DFT results

1. r-TiAl2: SOGGA volume 15.5 Å³/atom; vs lab value: TiAl2 (Cmmm): volume = 16.09 Å³/atom (diffraction)
2. La2NiAlO6 (No. 148), treated as non-magnetic: LDA+U density of states within about 0.4 eV of the Fermi level 0.341 states/eV per atom
3. Lu2TiNbO7 (No. 8): HSEsol largest spin moment on one atom 0.555 μB
4. Pt5PdS12 (No. 12): HSE06+D3(BJ) theoretical smallest direct gap 1.377 eV
5. WCo5Pd2 (No. 69): MACE-MPA-0 (machine-learned potential) (remark: without LO-TO splitting) top optical phonon 233 cm-1
6. CuBS2 (I-42d), -0.8% biaxial strain in the (100) plane: DFT-HSE06 lattice constant c 8.877 Å, density 4.105 g/cm³, mean distance to the nearest neighbour 2.019 Å, shortest distance from S to its first shell of neighbours 1.930 Å, longest distance from S to its first shell of neighbours 1.935 Å, strain normal to the (100) plane 0.770 %; vs lab value: unstrained CuBS2 (I-42d): a = 5.044, c = 8.947 Å (powder X-ray diffraction)
7. Co4Pt5Cd (No. 123): DFT (LDA) (remark: doubtful) magnetocrystalline anisotropy (positive for an easy axis) 0.066 meV/atom, magnetocrystalline anisotropy per volume (positive for an easy axis) 0.797 MJ/m³
8. LaScAl2O6 (No. 164), +1% uniaxial deformation along [11-20]: DFT-r2SCAN lattice constant a 3.449 Å, lattice constant c 11.46 Å, density 4.666 g/cm³, mean distance to the nearest neighbour 1.927 Å, shortest distance from Sc to its first shell of neighbours 2.177 Å, longest distance from Sc to its first shell of neighbours 2.193 Å
9. Mg2Hf2SbAs (No. 63): DFT-r2SCAN density of states within about 0.4 eV of the Fermi level 0.403 states/eV per atom
10. YScInN3 (No. 44), +0.75% uniaxial deformation along [001]: DFT-PBEsol (remark: doubtful) hole mass (harmonic mean over directions) 0.533 m_e
11. Sc3Pd2In4 (No. 174): HISS+SOC theoretical band gap 0.00 eV
12. MgFeIr (Imma), spins 90° spiral: DFT-PBEsol density of states within about 0.4 eV of the Fermi level 0.929 states/eV per atom, largest spin moment on one atom 2.123 μB, energy relative to the parallel start 31.10 meV per Fe atom
13. Zr3Pd2Cu (No. 65): optB88-vdW theoretical band gap 0.00 eV
14. MgPd4Ag4 (No. 139), (110) in-plane biaxial strain of +3%: DFT-r2SCAN lattice constant a 8.353 Å, lattice constant c 4.214 Å, density 9.984 g/cm³, mean distance to the nearest neighbour 2.775 Å, shortest distance from Ag to its first shell of neighbours 2.773 Å, longest distance from Ag to its first shell of neighbours 2.945 Å
15. Ti2ZrO6 (P-3m1): DFT-r2SCAN volume 9.8 Å³/atom
16. Ga4GeSb2Se (No. 121): vdW-DF2 volume 30.4 Å³/atom
17. Sr2SnS3 (C2/m): PBEsol+D3 (remark: doubtful: it includes the strain energy of another functional's geometry) energy relative to the Immm order 11.97 meV/atom
18. ordered Zr0.25Ti0.75Se3 (No. 8), +1% uniaxial deformation along [100]: vdW-DF-cx (remark: doubtful: the gap is so narrow that the bands may be crossed or inverted) theoretical band gap 0.14 eV
19. BeCd3S2Se2 (R3m): DFT-r2SCAN mean electron mass 0.16 m_e
20. LaNb2Si2C (P4/mmm): MACE-MPA-0 (machine-learned potential) lowest optical phonon at the zone centre (negative if imaginary) 80.60 cm⁻¹
21. C5H4N2O3Se2 (No. 2), external pressure of 6 GPa: rVV10 (remark: doubtful: the cell isn't fully relaxed) theoretical smallest direct gap 1.856 eV
22. CuSO4 (C2/c): WC net moment 0.17 μB/atom
23. AuCd2InSe4 (No. 121): DFT-PBEsol (remark: without LO-TO splitting) top optical phonon 202 cm-1
24. Mg3LiCu2 (P4/mmm), on the lattice of Mg3LiAg2: DFT-r2SCAN mean distance to the nearest neighbour 2.845 Å, mean distance from the Cu site to its 14 nearest neighbours 3.019 Å
25. Cd2Sn2Se3Te (No. 38): r2SCAN+rVV10 theoretical band gap 0.00 eV
26. Mn2Rh3Bi (No. 164): PET-OMat-S (machine-learned potential) volume 15.9 Å³/atom
27. Sc2OsNi (No. 123): PET-OMat-S (machine-learned potential) elastic constant C44 47.93 GPa, Poisson's ratio (Hill average) 0.306, longitudinal speed of sound in a polycrystal 4.811 km/s, transverse speed of sound in a polycrystal 2.544 km/s, elastic Debye temperature 333.5 K
28. LiTaSe3 (No. 161): DFT-HSE06 theoretical smallest direct gap 1.531 eV, hole mass (harmonic mean over directions) 0.559 m_e
29. MnAl (Pm-3m), +1.5% uniaxial strain along [111]: DFT-PBEsol density of states within about 0.2 eV of the Fermi level 1.052 states/eV per atom, mean Fermi velocity 2.612 10⁵ m/s, spin polarisation near the Fermi level -82.76 %, largest spin moment on one atom 1.855 μB, energy relative to the unstrained cell 2.230 meV/atom, uniaxial stress, positive in tension 3.930 GPa; vs lab value: unstrained MnAl (τ, P4/mmm): ordered moment = 1.94 μB (for Mn)
30. Pb3Si2O7 (R-3c): SevenNet-0 (machine-learned potential) energy of formation -2.05 eV/atom
31. YTi2Co3 (No. 123), keeping the YHf2Co3 lattice: PBEsol+DMFT largest lasting moment of a d shell in the paramagnet 0.457 μB, largest instantaneous moment of a d shell 1.624 μB, mass enhancement of the quasiparticles 1.616
32. CaPbTeO6 (No. 149): DFT-r2SCAN hole mass (harmonic mean over directions) 4.103 m_e, shear modulus (Hill average) 47.30 GPa, Young's modulus (Hill average) 122.3 GPa, elastic constant C11 219.7 GPa, elastic constant C12 114.1 GPa